{"formula": "K1 Li1 O2", "sg": "P6₃/mmc", "xc": "MACE-MPA-0+D3(BJ) (machine-learned potential)", "remark": "without LO-TO splitting", "top zone-centre optical mode [cm^-1]": 797}
{"formula": "Hg2SSe", "sg": "P-4m2", "case": "on the lattice of Cd2SSe", "xc": "HSE06 hybrid DFT", "computed Eg (direct) [eV]": 0.162}
{"formula": "Co1 Fe2 Ni1", "sg": "P4/mmm", "xc": "BLYP", "magnetic moment per atom [μB per atom]": 1.83}
{"formula": "Cd2P2O7", "sg": "C2/m", "xc": "HSE06 hybrid DFT", "computed bandgap [eV]": 4.66}
{"formula": "PtSi (platinum silicide)", "sg": "P6₃/mmc", "xc": "GGA-PBE", "cell volume per atom [Å3/atom]": 16.1, "measured": "PtSi (Pnma): volume = 14.79 Å³/atom (diffraction)"}
{"formula": "C3 Ge2 Si5", "sg": "Imm2", "case": "+1% (001) biaxial strain", "xc": "r2SCAN meta-GGA", "DOS within ~0.2 eV of EF [states/eV per atom]": 0.099, "strain energy per atom [meV/atom]": 1.921, "mean in-plane stress (negative in compression) [GPa]": 2.149}
{"formula": "L10 PdZn", "xc": "MS2", "enthalpy of formation [eV per atom]": -0.58}
{"formula": "Al3 Ga1 P2 Sb2", "sg": "P4̄m2", "xc": "r2SCAN+D3(BJ)", "lowest q = 0 optical phonon frequency ν_opt (minus sign if imaginary) [cm^-1]": 40.02}